wurtzite-derived beta-CuGaO2: calculated and measured properties

Volume: calculated: PET-OMAD-S (machine-learned potential) 11.71 Å³/atom; r2SCAN 11.91 Å³/atom; PBEsol 11.66 Å³/atom; SevenNet-0+D3(BJ) (machine-learned potential) 11.89 Å³/atom; PET-OMat-S (machine-learned potential) 12.3 Å³/atom; r²SCAN+U 11.84 Å³/atom; MACE-MPA-0 (machine-learned potential) 12.41 Å³/atom; r²SCAN+U+rVV10 11.71 Å³/atom; HSE06 11.98 Å³/atom; r²SCANh 11.8 Å³/atom; PBE+D3(BJ) 11.95 Å³/atom; r²SCAN+rVV10 11.69 Å³/atom; PBE 12.32 Å³/atom; LDA 11.3 Å³/atom | measured: 11.90 Å³/atom (293 K, diffraction)
Band gap: calculated: B1WC 1.24 eV; PBE 0.18 eV; r²SCAN+U 0.20 eV; LDA 0.16 eV; mBJ 0.40 eV; r2SCAN 0.55 eV; PBEsol 0.17 eV; optB88-vdW 0.21 eV; DD-r²SCANH with spin-orbit coupling 1.81 eV; TASK 0.18 eV; PBE+D3 0.22 eV; HSE06 1.42 eV; mBEEF 0.27 eV; PBEsol+U 0.33 eV | measured: 1.47 eV (powder, diffuse reflectance absorption edge)